cubic sodium tetrathioantimonate was studied in HSE06, where its calculated minimum direct energy gap equals 3.25 eV, its calculated density equals 2.83 g/cm^3 and its formation energy ΔE_cp relative to the most competing phases equals -13 meV atom⁻¹.
Within HSE06, orthorhombic TlOBr (Pmmn) is found to have a calculated minimum direct energy gap of 1.76 eV.
Within HSE06, ammonium bromide phase IV is found to have a calculated minimum direct energy gap of 5.53 eV.
CsAsO2 (P212121) was studied in HSE06, where its calculated minimum direct energy gap equals 4.72 eV.
Within PBEsol, Ho2ZnTiO6 (P21/m) (remark: 4f levels left out) is found to have a calculated minimum direct energy gap of 2.35 eV.
MgSiF6 (Fm-3m) was studied in HSE06, where its calculated minimum direct energy gap equals 10.02 eV.
tetragonal strontium dihydride (SrH₂) (I4/mmm) was studied in HSE06, where its calculated minimum direct energy gap equals 2.69 eV, its calculated density equals 3.62 g/cm^3 and its formation energy ΔE_cp relative to the most competing phases equals 199 meV atom⁻¹. In the lab, SrH2 (orthorhombic, Pnma) shows a density of 3.26 g/cm³.
orthorhombic Cs₂LiVO₄ (Cmc2₁) was studied in r²SCAN+rVV10, where its calculated minimum direct energy gap equals 4.46 eV.
Within HSE06, monoclinic Rb₂AuNbS₄ (P2₁/m) is found to have a calculated minimum direct energy gap of 2.48 eV.
orthorhombic CsSnSb (Imm2) was studied in HSE06, where its calculated minimum direct energy gap equals 1.27 eV.
orthorhombic lead palladium oxide (PbPdO₂) (Imma) was studied in HSE06, where its calculated minimum direct energy gap equals 1.70 eV, its calculated density equals 9.43 g/cm^3 and its formation energy ΔE_cp relative to the most competing phases equals 8 meV atom⁻¹.
Within HSE06, tetragonal KLi₂In₂As₃ (P-4m2) is found to have a calculated minimum direct energy gap of 0.93 eV.
rhombohedral KInI₂ (R-3m) was studied in HSE06, where its calculated minimum direct energy gap equals 3.20 eV.
Within HSE06, forsterite (dimagnesium silicate) (Pnma) is found to have a calculated minimum direct energy gap of 6.69 eV. Experiment gives it an optical gap of 8.4 eV (optical absorption and reflectivity).
Within r2SCAN, monoclinic Na₃BP₂ (P2₁/c) is found to have a calculated minimum direct energy gap of 2.42 eV.
K2PtCl6-type rubidium hexachlorotellurate(IV) was studied in HSE06, where its calculated minimum direct energy gap equals 3.47 eV.